crystal	symmetry	case	method	remark	result	expt.
Ba4CoRe2O12	R-3m	-	PBE+U	-	formation energy from the elements -2.65 eV atom⁻¹	-
hcp Ru	-	(0001) biaxial strain, ε = +2.25%	PET-MAD-S 1.6 (machine-learned potential)	-	lowest q = 0 optical phonon frequency ν_opt (minus sign if imaginary) 187.7 1/cm	-
InAu3Se2	Pmmm	-	PET-OMAD-S (machine-learned potential)	doubtful: it relaxed to a cell whose proportions differ from the given one's by over 8%	volume per atom 24.6 A^3/atom	-
PbMgSSe	P3m1	-	PBE+D3(BJ)	-	volume per atom 27.1 A^3/atom	-
GeSi2S	Cm	at p = 1.5 GPa	rev-vdW-DF2	-	volume per atom 21.0 A^3/atom	-
ordered AlSe0.5S0.5	-	2D sheet	WC	doubtful	EA 4.03 eV	-
In5GaP6	P3m1	-0.75% uniaxial deformation along [0001]	GFN1-xTB (tight binding)	-	strain energy per atom 0.480 meV per atom; σ (uniaxial, tension positive) -0.733 GPa	-
RbI3	I4/mmm	-	PBE	doubtful: it relaxed to a cell whose proportions differ from the given one's by over 8%	lowest q = 0 optical phonon frequency ν_opt (minus sign if imaginary) -34.47 1/cm	-
SrAl2Si2	P-3m1	at 1 GPa	AM05	-	volume per atom 21.8 A^3/atom	-
ordered V3Ge0.5Si0.5	Pm-3	-2.4% uniaxial deformation along [001]	PBE	-	volume per atom 13.1 A^3/atom	-
ZnSiN2	P3m1	biaxially strained by +3.6% in the (0001) plane, cell otherwise fixed	PBE0@PBE	-	calculated E_gap 2.50 eV	-
K2SnWO6	Fm-3m	-	LAK	-	formation energy from the elements -2.27 eV atom⁻¹	-
CdZnSSe	P3m1	-2.4% uniaxial strain along [0001]	Stillinger-Weber (force field)	-	strain energy per atom 4.453 meV per atom; σ (uniaxial, tension positive) -2.516 GPa	-
CaMgGeSe3	P-6	-	r2SCAN	-	volume per atom 25.4 A^3/atom	-
Mg4MnO5	R-3m	+1.6% uniaxial strain along [0001]	rigid-ion Morse (force field)	-	volume per atom 9.9 A^3/atom	-
HfV3Nb2N6	P3m1	-	MACE-MPA-0 (machine-learned potential)	-	c44 111.2 GPa	-
ordered Hf0.5Zr0.5O2	I4_1/a	+1.2% uniaxial deformation along [001]	PBEsol	-	length of lattice vector a 5.042 Å; c-axis length 10.43 Å; calculated density 8.360 g/cm3; average nearest-neighbour interatomic distance 2.054 Å; shortest Zr–neighbor distance in the first coordination shell 2.074 Å; longest Zr–neighbour distance in the first coordination sphere 2.074 Å	-
ScAlAs2	R-3m	-	PET-OMAD-S (machine-learned potential)	-	volume per atom 19.0 A^3/atom	-
BiSb3Te6	R3m	-3.6% uniaxial deformation along [1-100]	PBE+D3	-	strain energy per atom 7.436 meV per atom; σ (uniaxial, tension positive) -1.935 GPa	-
CoV2Se4	C2/m	-	LDA	-	calculated E_gap 0.00 eV	-
SI2	P4_2/mnm	-	r2SCAN+D3(BJ)	-	directional harmonic mean hole mass ⟨1/m_h*⟩⁻¹ 1.057 m_0; c11 11.15 GPa; c12 12.42 GPa; c13 3.23 GPa; c33 66.61 GPa	-
LiPdGaH6	P-31c	-	PET-MAD-S 1.6 (machine-learned potential)	-	bulk modulus K 58 GPa	-
simple cubic Si	-	-	SCAN	-	volume per atom 15.9 A^3/atom	Si (Fd-3m): volume 20.02 Å³/atom (300 K, diffraction)
La2Ag4LiMg	P4/mmm	-	PET-MAD-S 1.6 (machine-learned potential)	-	formation energy from the elements -0.22 eV atom⁻¹	-
BaCdBiF	P4/nmm	-	r2SCAN	-	directional harmonic mean hole mass ⟨1/m_h*⟩⁻¹ 0.282 m_0	-
In2SeS	R3m	-	PBE+D3(BJ)	-	formation energy from the elements -0.53 eV atom⁻¹	-
SnWO5	I4mm	-	PBE	doubtful	directional harmonic mean hole mass ⟨1/m_h*⟩⁻¹ 1.558 m_0	-
ordered In0.5Al0.5P0.5Sb0.375As0.125	R3m	(0001) biaxial strain, ε = +1%	LDA	doubtful: the gap is so narrow that the bands may be crossed or inverted	calculated min. direct gap 0.101 eV	-
h-ScN	P6_3/mmc	-	GW (G0W0 from PBE)	-	calculated E_gap 1.45 eV	ScN (Fm-3m): band gap 0.9 eV
WMoSe4	P-6m2	-1.2% biaxial strain in the (0001) plane	LDA	-	volume per atom 19.0 A^3/atom	-
Zr2S2SeTe	-	sheet, +1.5% biaxial strain in its plane	BLYP	-	EA 4.68 eV	-
CuI2	-	2D sheet	r2SCAN+rVV10	-	electronic density of states near the Fermi level (within about 0.2 eV) 0.813 states/eV per atom	-